Calculated properties

Hf2ZrS6 [C2/m], sheet, 1 layer; DFT (PBE) (remark: doubtful: it includes the strain energy of another functional's geometry); formation energy -1.59 eV per atom
cubic Mn₂RbKF₆ [Fm3̄m]; DFT (PBE) (remark: not the ground state); formation energy -2.58 eV per atom
rhombohedral ordered InP₀.₆Sb₀.₄ [R3m]; PET-OMAD-S (machine-learned potential); formation energy -0.10 eV per atom
triclinic HfSi₂GeO₈ [P1̄]; r2SCAN meta-GGA (remark: doubtful: it includes the strain energy of another functional's geometry); formation energy -2.79 eV per atom
tetragonal TaPO₅ [P4/nmm]; DFT (PBE); formation energy -2.58 eV per atom
monoclinic SnGe₂SiO₈ [C2]; MACE-MPA-0 (machine-learned potential); formation energy -2.01 eV per atom
monoclinic ZrHf₂Se₅Te [Cm], sheet, 1L; PET-OMat-S (machine-learned potential) (remark: doubtful: it includes the strain energy of another functional's geometry); formation energy -1.26 eV per atom
ilmenite potassium metaantimonate; r2SCAN+D3(BJ) (remark: doubtful: it includes the strain energy of another functional's geometry); formation energy -1.82 eV per atom
tetragonal Al₂RhRu [P4/mmm]; r2SCAN meta-GGA; formation energy -1.00 eV per atom
beta-trisilicon tetranitride; RPBE (remark: doubtful: it includes the strain energy of another functional's geometry); formation energy -0.99 eV per atom [experiment: formation enthalpy = -828 kJ/mol, or -1.226 eV/atom (powder, 298.15 K, fluorine combustion calorimetry)]
orthorhombic ordered GeS₀.₅Se₀.₅ [Pmc2₁]; SCAN (remark: doubtful: it includes the strain energy of another functional's geometry); formation energy -0.22 eV per atom
orthorhombic ordered NbW₀.₅Mo₀.₅ [Cmmm]; PET-MAD-S 1.6 (machine-learned potential); formation energy -0.04 eV per atom
orthorhombic Al₂Ga₃P₄As [Imm2]; DFT (PBE); formation energy -0.48 eV per atom
PtGa4 [Ccce]; rev-vdW-DF2 (remark: doubtful: it includes the strain energy of another functional's geometry); formation energy -0.27 eV per atom
Zn2SSe [Cm]; r2SCAN meta-GGA; formation energy -0.92 eV per atom
Zr2Rh2BiSb [R3m]; r2SCAN+rVV10 (remark: doubtful: it includes the strain energy of another functional's geometry); formation energy -0.98 eV per atom
rhombohedral AlGaO₃ [R3̄]; PBE+D3(BJ); formation energy -2.46 eV per atom
monoclinic Sb₄Se₃Te₂S [Cm]; r2SCAN+D4 (remark: doubtful: it includes the strain energy of another functional's geometry); formation energy -0.20 eV per atom
caesium silver antimony chloride double perovskite [Fm3̄m]; PET-MAD-S 1.6+D3(BJ) (machine-learned potential); formation energy -1.58 eV per atom
monoclinic Y₂LuLaO₆ [Cm]; TPSS (remark: doubtful: it includes the strain energy of another functional's geometry); formation energy -3.56 eV per atom
β-indium(II) selenide, sheet, 1L; PBE+D3(BJ); formation energy -0.41 eV per atom
orthorhombic TiHfN₂Cl₂ [Pmm2], sheet, 1L; rev-vdW-DF2 (remark: doubtful: it includes the strain energy of another functional's geometry); formation energy -1.86 eV per atom
cuprostibite (dicopper antimonide); vdW-DF2 (remark: doubtful: it includes the strain energy of another functional's geometry); formation energy 0.32 eV per atom [experiment: formation enthalpy = -12 kJ/mol (thermochemical compilation)]
orthorhombic CoSBr [Pmmn], sheet, 1L; rVV10; formation energy -0.53 eV per atom